According to GGA-PBEsol, AgInSn in R3m has a density of states within about 0.2 eV of the Fermi level of 0.421 states/eV per atom, a mean Fermi velocity of 10.68 10⁵ m/s, an elastic constant C11 of 58.03 GPa, an elastic constant C12 of 53.69 GPa, an elastic constant C13 of 61.50 GPa and an elastic constant C33 of 75.59 GPa. At the GGA-PBEsol level, C substituting for O (site 1 of 4) in Ba2ZnO3 in C2/c (1 in 12) shows a net spin moment of the cell of 2 μB and a largest spin moment on one atom of 0.945 μB. According to HISS, PdFe2Cu2Ni2 intermetallic in P-1 has a net magnetic moment of 1.23 μB per atom. At the rVV10 level, a Ca atom occupying a Ti lattice site (Ca_Ti) in c-TiS2 (1 in 16) (remark: doubtful: it includes the strain energy of another functional's geometry) shows a substitution energy of 1.28 eV. At the vdW-DF3-opt1 level, the niobium molybdenum sulfide Nb4MoS10 in R3m shows a density of states within about 0.4 eV of the Fermi level of 0.588 states/eV per atom. At the GFN1-xTB (tight binding) level, P substituting for Si (site 5 of 7) in GeSi15 in R3 (1 in 30) shows a density of states within about 0.4 eV of the Fermi level of 0.245 states/eV per atom. At the HSE06 hybrid DFT level, a neutral native As interstitial (As_i) in Sc3CAs in Cmcm (30-atom cell) shows a density of states within about 0.4 eV of the Fermi level of 0.454 states/eV per atom. At the HSE06 hybrid DFT level, Co substituting for Bi in Bi2Si3O9 in P63/m (1 in 4) shows a calculated gap between filled and empty levels of 2.535 eV, a net spin moment of the cell of 4 μB and a largest spin moment on one atom of 3.090 μB. According to mBEEF, Pb substituting for Sn (next to 4 S and 2 Se) in ZrSnS3Se in C2/m (1 in 4) (remark: doubtful: it includes the strain energy of another functional's geometry) has a substitution energy of 1.08 eV. At the r2SCAN meta-GGA level, KNaCd2Sb2 in P-3m1 shows a formation energy of -0.46 eV per atom. According to GGA-PBEsol, Rb2AgAuH6 in I4/mmm has a hole mass (harmonic mean over directions) of 0.314 m_e, a shear modulus (Hill average) of 11.92 GPa, a Young's modulus (Hill average) of 29.13 GPa, an elastic constant C11 of 33.95 GPa and an elastic constant C12 of 4.07 GPa. At the BLYP level, the (10-11) surface of Y4Pd2Ag in R-3m (8.4 Å film) (remark: doubtful: it includes the strain energy of another functional's geometry) shows a surface energy of 0.86 J/m². At the HSE06 hybrid DFT level, Te substituting for As in TaNb5AsP5 in P1 (1 in 4) (remark: doubtful: the cell isn't fully relaxed) shows a calculated gap between filled and empty levels of 0.000 eV. According to r²SCAN+SOC, a (100) slab of Zr5Ru intermetallic in C2/m (20.5 Å film) has a density of states within about 0.2 eV of the Fermi level of 1.163 states/eV per atom. At the HSE06 hybrid DFT level, a neutral Pt vacancy (V_Pt) (site 3 of 4) in Mg2Pt9Sn intermetallic in P4/mmm (24-atom cell, from the pure elements) (remark: doubtful: it includes the strain energy of another functional's geometry) shows a formation energy of 2.22 eV. At the rev-vdW-DF2 level, a Zr atom occupying an Y lattice site (Zr_Y) in yttrium scandium boride YScB4 in P6/mmm (1 in 9) shows a density of states within about 0.4 eV of the Fermi level of 0.309 states/eV per atom. According to r2SCAN meta-GGA, a (010) slab of hafnium oxide HfO2 in Pbcn (11.4 Å film) has a surface energy of 1.50 J/m². At the GGA-PBEsol level, CePdGa6 intermetallic in P4/mmm (remark: doubtful) shows a lattice constant c of 7.841 Å. Experiment gives it a = 4.345, c = 7.917 Å (layered tetragonal, single crystal X-ray diffraction). At the r2SCAN meta-GGA level, Nb6MoSn intermetallic in Pm-3 shows a lattice constant a of 5.252 Å. According to r2SCAN meta-GGA, the GeSb2Te4(10-11) surface in R-3m (7.3 Å film) has a work function of 4.62 eV. At the rVV10 level, VSnS4 in C2/m shows a volume of 21.1 Å³ per atom. At the GGA-PBEsol level, a Zn atom occupying a Mn lattice site (Zn_Mn) in MgMnPt2 intermetallic in P4/mmm (1 in 8) (remark: not the ground state) shows a density of states within about 0.4 eV of the Fermi level of 0.344 states/eV per atom, a spin polarisation near the Fermi level of -3.44 %, a net spin moment of the cell of 31.71 μB and a largest spin moment on one atom of 3.941 μB. At the HSEsol level, a (100) slab of cesium nickel hydride Cs2NiH4 in I4/mmm (6.1 Å film) shows a calculated smallest direct gap of 3.026 eV. According to r2SCAN meta-GGA, Mo4MgAl19 intermetallic in P1 (middle pair) has a density of states within about 0.4 eV of the Fermi level of 0.211 states/eV per atom.